PBE0@PBE predicts that ordered Cd0.75Zn0.25S0.25Se0.75 in Pm (+0.8% biaxial strain in the (001) plane) has a calculated bandgap of 2.2 eV.

PBEsol predicts that KLaO6Zr2 in Amm2 has a calculated bandgap of 3.2 eV.

r2SCAN predicts that Pb6S5Se in P-3m1 has a calculated bandgap of 0.7 eV.

LDA gives ordered Ga0.25In0.75N in P3m1 (+5.4% shear strain between [11-20] and [0001]) a calculated bandgap of 0.0 eV.

In the lab, SiC (8-layer polytype, P63mc) shows a band gap of 2.8 eV (optical). PBEsol+D3 gives rock-salt silicon carbide a calculated bandgap of 0.0 eV.

PBE gives Cd2MgO3 in Cmc21 a calculated bandgap of 0.4 eV.

r²SCAN+SOC predicts that a sheet of Bi2SbAsSe3Te3 (+2% biaxial strain in its plane) has a calculated bandgap of 0.3 eV.

HSE06@PBE predicts that ordered In0.75Ga0.25Se in P3m1 (+1% biaxial strain in the (0001) plane) has a calculated bandgap of 0.7 eV.

B3LYP+D3(BJ)-ATM predicts that O6SnTi2 in C2 (+1% biaxial strain in the (001) plane) has a calculated bandgap of 5.6 eV.

PBE gives Hf2Ta5C7 in I4/mmm (+1% uniaxial strain along [110]) a calculated bandgap of 0.0 eV.

LDA gives GaN2Y in Pmc21 (on the lattice of InGaN2) a calculated bandgap of 1.7 eV.

LDA predicts that Ga3In3O12W in R3 (-2% biaxial strain in the (0001) plane) has a calculated bandgap of 1.8 eV.